{"compound": "Ba2SrTi3O9", "space_group": "Pmm2", "method": "PBE", "remark": "doubtful", "directional harmonic mean hole mass ⟨1/m_h*⟩⁻¹ [m_0]": 1.317}
{"compound": "fcc Ir", "space_group": "Fm-3m", "method": "PBEsol", "incompressibility [GPa]": 388, "experimental value": "bulk modulus = 355 GPa (fcc, 300 K)"}
{"compound": "fluorite-type lutetium dihydride", "system": "-1% biaxial strain in the (001) plane", "method": "PET-OMat-S (machine-learned potential)", "volume per atom [Å3/atom]": 10, "experimental value": "unstrained LuH2 (Fm-3m): volume = 10.62 Å³/atom (diffraction)"}
{"compound": "Si4GeSn3", "space_group": "P2, no. 3", "system": "+1% uniaxial strain along [010]", "method": "r²SCAN", "longest Ge bond length in the first coordination shell [Å]": 2.625, "average strain perpendicular to the loading direction [%]": -0.280}
{"compound": "Ge2SSe", "space_group": "Pmn21", "system": "at 4.5 GPa", "method": "PBEsol", "theoretical energy gap [eV]": 0.5, "experimental value": "Ge2SSe (alloy, Pnma) at ambient pressure: band gap = 1.28 eV (optical absorption)"}
{"compound": "C (carbon)", "space_group": "R-3, no. 148", "method": "Tersoff (force field)", "remark": "doubtful", "incompressibility [GPa]": 385, "experimental value": "C (diamond, Fd-3m): bulk modulus = 443 GPa (298 K)"}
{"compound": "ZnCd2MgSe4", "space_group": "Cm, no. 8", "method": "MACE-MPA-0+D3(BJ) (machine-learned potential)", "volume per atom [Å3/atom]": 27}
{"compound": "SnCdS3", "system": "sheet, +1.5% biaxial strain in its plane", "method": "PBEsol", "D(E) averaged from about 0.2 eV below to about 0.2 eV above E_F [states/eV per atom]": 0.320}